Simulation summary

According to r2SCAN+rVV10, Hf₂₀C₁₆Sb₈I in P-3m1, no. 164 has a volume of 18.0 Å³ per atom.
According to DFT (r2SCAN), CsTa₁₃GaTe₄ in Pmmm, no. 47 has a volume of 22.8 Å³ per atom.
At the DFT (r2SCAN) level, CeGdO₃F in Cmme, no. 67 shows a volume of 13.6 Å³ per atom.
According to DFT (r2SCAN), Cs₂NdTbTe₄ in P2/m, no. 10 has a volume of 41.0 Å³ per atom.
According to DFT (r2SCAN), InMo₃O₆ in P6₃22, no. 182 has a volume of 14.9 Å³ per atom.
Experimentally, Bi3Se4 (R-3m) has a volume of 29.67 Å³/atom (diffraction). According to r2SCAN+rVV10, Bi₃Se₄ in R-3m, no. 166 has a volume of 29.1 Å³ per atom.
At the r2SCAN+rVV10 level, HgZnBeTe₃ in Imm2, no. 44 shows a volume of 28.1 Å³ per atom.
According to hybrid DFT (HSE06), Si₁₁C₁₃ in Cm, no. 8 has a volume of 10.0 Å³ per atom.
According to DFT (r2SCAN), ordered CuAlTe₀.₂₅S₁.₇₅ in Amm2, no. 38 (nonmagnetic calculation) has a volume of 19.3 Å³ per atom.
At the r2SCANh level, Zn₂₀BeS₂₀ in P1, no. 1 shows a volume of 19.6 Å³ per atom.
At the DFT (r2SCAN) level, NaCo₈Al₆Bi₂ in P4/mmm, no. 123 shows a volume of 14.6 Å³ per atom.
At the r2SCAN+rVV10 level, PbTiO₄ in Cmm2, no. 35 shows a volume of 12.2 Å³ per atom.
According to r2SCAN+rVV10, ordered K₀.₅Li₀.₅Sn in I4₁/acd, no. 142 has a volume of 35.5 Å³ per atom.
At the DFT (r2SCAN) level, CsMgBi in P63/mmc shows a volume of 43.5 Å³ per atom.
At the DFT (r2SCAN) level, Cs3W2Si2N8 in Pmm2 shows a volume of 19.2 Å³ per atom.
When LuCuS2 (Pnma) is measured, the volume is 20.06 Å³/atom (diffraction). According to DFT (r2SCAN), LuCuS₂ in P6₃mc, no. 186 has a volume of 19.4 Å³ per atom.